Simulation summary

| formula | space group | case | theory | result | observed |
|---|---|---|---|---|---|
| ordered Sb₁.₅As₂.₅Ga | R3m, No. 160 | - | DFT (PBEsol) | density 5.108 g/cc; average nearest-neighbor distance 2.556 angstrom; cell parameter a 3.945 angstrom; lattice parameter c 63.63 angstrom; average Sb-site bond length (4 nearest neighbors) 2.875 angstrom | - |
| ordered MgSe₀.₅S₀.₅ | P4̄m2, No. 115 | m/n superlattice, m = 1, n = 1 | r2SCAN meta-GGA | density 2.725 g/cc; average nearest-neighbor distance 2.488 angstrom; cell parameter a 4.100 angstrom; lattice parameter c 5.787 angstrom; Se–neighbour distance averaged over the 4 closest atoms 2.552 angstrom; S–neighbour distance averaged over the 4 closest atoms 2.467 angstrom | - |
| IBr₃Cl₄ | Pm, No. 6 | - | rVV10 | density 3.235 g/cc; average nearest-neighbor distance 2.352 angstrom; cell parameter a 6.069 angstrom; unit-cell edge length b 6.953 angstrom; lattice parameter c 6.188 angstrom; lattice parameter β (conventional cell) 91.70 ° | - |
| LaAgBi₂ | P4/nmm, No. 129 | - | r2SCAN meta-GGA | density 9.634 g/cc; average nearest-neighbor distance 3.129 angstrom; cell parameter a 4.562 angstrom; lattice parameter c 11.01 angstrom; average Ag-site bond length (4 nearest neighbors) 2.972 angstrom | a = 4.582, c = 10.62 Å (tetragonal layered, CaMnBi2-type, powder X-ray diffraction) |
| Pb2CGe | P-4m2 | - | r2SCAN meta-GGA | density 8.318 g/cc; average nearest-neighbor distance 2.494 angstrom; cell parameter a 4.089 angstrom; lattice parameter c 11.92 angstrom; first-shell ⟨d⟩ at the Pb site 2.482 angstrom | - |
| HfHgTe₂ | P3m1, No. 156 | - | r2SCAN meta-GGA | density 7.457 g/cc; average nearest-neighbor distance 3.107 angstrom; cell parameter a 3.971 angstrom; lattice parameter c 10.34 angstrom; average Te-site bond length (3 nearest neighbors) 2.883 angstrom | - |
| RbSnH₂ | C2, No. 5 | - | r2SCAN meta-GGA | density 2.917 g/cc; average nearest-neighbor distance 2.074 angstrom; cell parameter a 12.75 angstrom; unit-cell edge length b 5.536 angstrom; lattice parameter c 8.749 angstrom; lattice parameter β (conventional cell) 130.5 ° | - |
| ordered BaS₀.₂₅Se₀.₇₅ | P4/mmm, No. 123 | - | r2SCAN meta-GGA | density 4.739 g/cc; average nearest-neighbor distance 3.266 angstrom; cell parameter a 4.664 angstrom; lattice parameter c 13.18 angstrom; average Ba-site bond length (6 nearest neighbors) 3.297 angstrom | - |
| CsTlZrBr₆ | R3, No. 146 | - | r2SCAN+rVV10 | density 5.034 g/cc; average nearest-neighbor distance 2.840 angstrom; cell parameter a 7.515 angstrom; lattice parameter c 18.37 angstrom; Tl–neighbour distance averaged over the 9 closest atoms 3.682 angstrom; Cs–neighbour distance averaged over the 9 closest atoms 3.720 angstrom | - |
| Sc₂SeSCl₂ | Pmm2, No. 25 | - | HSE06+D3 | density 3.070 g/cc; average nearest-neighbor distance 2.535 angstrom; S–neighbour distance averaged over the 4 closest atoms 2.608 angstrom; Se–neighbour distance averaged over the 4 closest atoms 2.652 angstrom | - |
| ordered Au₂ZrSe₁.₅S₁.₅ | Cm, No. 8 | - | DFT (PBEsol) | density 7.419 g/cc; average nearest-neighbor distance 2.410 angstrom; unit-cell edge length b 3.837 angstrom; lattice parameter c 8.335 angstrom; lattice parameter β (conventional cell) 103.9 °; average Au-site bond length (7 nearest neighbors) 2.961 angstrom | - |
| AlCl₂I | C2/m, No. 12 | - | r2SCAN+D3(BJ) | density 2.736 g/cc; average nearest-neighbor distance 2.226 angstrom; cell parameter a 11.92 angstrom; unit-cell edge length b 7.479 angstrom; lattice parameter c 7.440 angstrom; lattice parameter β (conventional cell) 124.6 ° | - |